Calculated properties

Task: estimate the DFT (r2SCAN) result for Ni47Cu16Sn in I4/mmm.
Answer: mean atomic volume 10.8 A^3/atom

Q: What does optB86b-vdW give for AsS2 in C2/m?
A: The mean atomic volume is 21.3 A^3/atom.

Task: estimate the DFT (r2SCAN) result for Mo5Mn6Si8 in Pnma.
Answer: mean atomic volume 13.0 A^3/atom

Q: What does DFT (LDA) give for Pb31GeSe32 in R3m?
A: The mean atomic volume is 27.4 A^3/atom.

Q: What does r2SCAN+rVV10 give for RbCdCl3 (rubidium cadmium chloride) in Pnma?
A: The mean atomic volume is 26.6 A^3/atom.
When RbCdCl3 (Pnma) is measured, the volume is 26.90 Å³/atom (diffraction).

Q: What does DFT (r2SCAN) give for Sm2MgSe4 in Fd-3m?
A: The mean atomic volume is 29.4 A^3/atom.

Task: estimate the DFT (r2SCAN) result for CaGe(PO4)2 in C2/c.
Answer: mean atomic volume 11.5 A^3/atom
Measurements on it find a volume of 11.48 Å³/atom (293 K, diffraction).

Task: estimate the DFT (r2SCAN) result for Cu64Be in Fm-3m (spin polarization neglected).
Answer: mean atomic volume 11.5 A^3/atom

Task: estimate the DFT (r2SCAN) result for Ba3Pd2Zn7 in I4/mmm.
Answer: mean atomic volume 26.8 A^3/atom

Task: estimate the DFT (r2SCAN) result for Pr2NbO4(AsO4) in I-4m2.
Answer: mean atomic volume 15.4 A^3/atom

Task: estimate the DFT (r2SCAN) result for Pd5Al3 in Pbam.
Answer: mean atomic volume 14.3 A^3/atom

Task: estimate the DFT (r2SCAN) result for TiW7 in P4/mmm.
Answer: mean atomic volume 15.8 A^3/atom

Task: estimate the r2SCAN+U result for NaV3O7 in Pnma.
Answer: mean atomic volume 12.5 A^3/atom

Q: What does r2SCAN+rVV10 give for YAg2 in I4/mmm?
A: The mean atomic volume is 20.9 A^3/atom.

Q: What does DFT (r2SCAN) give for Li2CeP2 in P-3m1?
A: The mean atomic volume is 19.9 A^3/atom.

Task: estimate the DFT (r2SCAN) result for Sb2O3 in Fd-3m.
Answer: mean atomic volume 18.0 A^3/atom
Experimentally, it has a volume of 17.10 Å³/atom (diffraction).

Q: What does DFT (r2SCAN) give for CaSc4Au5 in P4/mmm?
A: The mean atomic volume is 20.1 A^3/atom.

Q: What does DFT (r2SCAN) give for CuMg2InSe4 in I-42m?
A: The mean atomic volume is 25.4 A^3/atom.

Q: What does DFT (r2SCAN) give for Mg2Ag5Ga3 in C2/c?
A: The mean atomic volume is 17.6 A^3/atom.

Q: What does hybrid DFT (HSE06) give for AlNbO4 (aluminum niobate) in Pm?
A: The mean atomic volume is 11.8 A^3/atom.

Q: What does r2SCAN+D4 give for Pt3SnC32S16F48 in P-1 (spin polarization neglected)?
A: The mean atomic volume is 14.6 A^3/atom.

Q: What does DFT (r2SCAN) give for Ta11MoSi24 in C2?
A: The mean atomic volume is 14.3 A^3/atom.

Task: estimate the DFT (r2SCAN) result for Ca3Si2O7 (tricalcium disilicate) in P21/c.
Answer: mean atomic volume 13.4 A^3/atom
When it is measured, the volume is 13.35 Å³/atom (diffraction).

Q: What does DFT (r2SCAN) give for Li8NiTa7O24 in P1?
A: The mean atomic volume is 9.9 A^3/atom.

Task: estimate the DFT (r2SCAN) result for Nd2Co6Ni6Ge8H in P3m1 (spin polarization neglected).
Answer: mean atomic volume 13.1 A^3/atom

Task: estimate the DFT (r2SCAN) result for Ba3MgIr2O9 in P63/mmc.
Answer: mean atomic volume 13.7 A^3/atom

Q: What does r2SCAN+rVV10 give for Ta4N5 in I4/m?
A: The mean atomic volume is 11.1 A^3/atom.

Task: estimate the r2SCAN+rVV10 result for Ca8Tm4CuIn4Se20 in P1 (spin polarization neglected).
Answer: mean atomic volume 25.3 A^3/atom

Q: What does DFT (r2SCAN) give for Mg5Ag3 in Im-3m?
A: The mean atomic volume is 18.8 A^3/atom.

Q: What does r2SCAN+D4 give for Ac4Ir2Cl in R-3m?
A: The mean atomic volume is 34.0 A^3/atom.

Q: What does DFT (r2SCAN) give for In2GaN3 in Cmc21?
A: The mean atomic volume is 14.0 A^3/atom.

Q: What does DFT (r2SCAN) give for MgHg2CdSe4 in I-42m?
A: The mean atomic volume is 28.5 A^3/atom.